Computed values

r²SCAN gives Y5Ru2Au [I4/mcm] a CIELAB lightness L* of 81, a CIE 1976 a* coordinate of 0.00, a CIE b* of 3 and a colour coordinate C* (CIELAB) of 3.

r²SCAN gives the Mössbauer hyperfine parameters of 197Au in CuAuSi [F-43m] a ΔEQ(Au) of 0.00 mm/s.

r2SCAN+rVV10 gives NpCl6 [R-3] a principal component of the electric field gradient at the chlorine site of 7.59 ×10²¹ V/m², an asymmetry parameter of the electric field gradient at Cl of 0.02, an abs(CQ) for Cl of 15.0 MHz and a position of the highest-frequency peak in the chlorine NQR spectrum of 7.50 MHz.

r²SCAN predicts that V5B2S [I4/mcm] has a V 3d electron count per atom (filled states) of 4.0, an EF-referenced center of mass of the occupied V 3d partial DOS of -2.42 eV, a B 2p electron count per atom (filled states) of 2.7, an EF-referenced center of mass of the occupied B 2p partial DOS of -4.06 eV, a S 3p electron count per atom (filled states) of 4.3 and an EF-referenced center of mass of the occupied S 3p partial DOS of -7.28 eV.

HSE gives Rb2K3IrO6 [C2/m] a calculated bandgap of 1.34 eV.

r²SCAN gives Fe3Zn22 [C2/m] a magnetization M of 0.22 μ_B/atom.

r²SCAN predicts that LaY2Mg3Ir2Pd [Amm2] has a mean La Bader volume of 22.3 Å^3, a mean Y Bader volume of 16.4 Å^3, a mean Mg Bader volume of 7.5 Å^3, a mean Ir Bader volume of 37.3 Å^3 and a mean Pd Bader volume of 40.7 Å^3.

r2SCAN+rVV10 predicts that C4H5LiO6 [P21] has a V/N of 9.1 Å³/atom. As measured, it has a volume of 9.36 Å³/atom (120 K, diffraction).